Simulation summary

MgNiPd3Ag4 (space group Imm2) was studied in PBEsol, where its volume equals 15.2 Å³/atom.
cation-ordered orthorhombic zinc titanium nitride was studied in r²SCAN+rVV10, where its volume equals 11.9 Å³/atom.
KNaLiLaI6 (space group R3) was studied in MACE-MPA-0 (machine-learned potential), where its volume equals 42.9 Å³/atom.
Within PBEsol, Ba2HgAsBi (space group Cmc21) is found to have a volume of 34.5 Å³/atom.
Within PBEsol, Fe4CoPd2Ni (space group P4/mmm) is found to have a volume of 12.0 Å³/atom.
Within MACE-MPA-0 (machine-learned potential), SrSnO2 (space group Pmmn) is found to have a volume of 22.0 Å³/atom.
Li3TaO4 (lithium orthotantalate) (space group C2/m) was studied in MACE-MPA-0 (machine-learned potential), where its volume equals 9.7 Å³/atom. When Li3TaO4 (C2/c) is measured, the volume is 9.43 Å³/atom (293 K, diffraction).
AgCu2 (space group P3112) was studied in r²SCAN, where its volume equals 13.4 Å³/atom.
B4Te3SeS4 (space group P1) was studied in PET-MAD-S 1.6+D3(BJ) (machine-learned potential), where its volume equals 25.8 Å³/atom.
Within rev-vdW-DF2, V2Se3SN6Cl4 (space group P1) is found to have a volume of 19.0 Å³/atom.
Within MACE-MPA-0 (machine-learned potential), CdHg2S3 (space group Imm2) is found to have a volume of 26.9 Å³/atom.
CdHg3Se4 (space group I-42m) was studied in PBEsol, where its volume equals 28.8 Å³/atom.
InSb2O4Cl (space group P4/mmm) was studied in optB88-vdW, where its volume equals 15.9 Å³/atom.
BaSrCd2Hg2 (space group Imm2) was studied in PBEsol, where its volume equals 27.6 Å³/atom.
Within PBEsol, MgZn2S2Se (space group Imm2) is found to have a volume of 21.3 Å³/atom.
Within PET-OMat-S (machine-learned potential), Sc2Hf2Co3 (space group R-3m) is found to have a volume of 17.1 Å³/atom.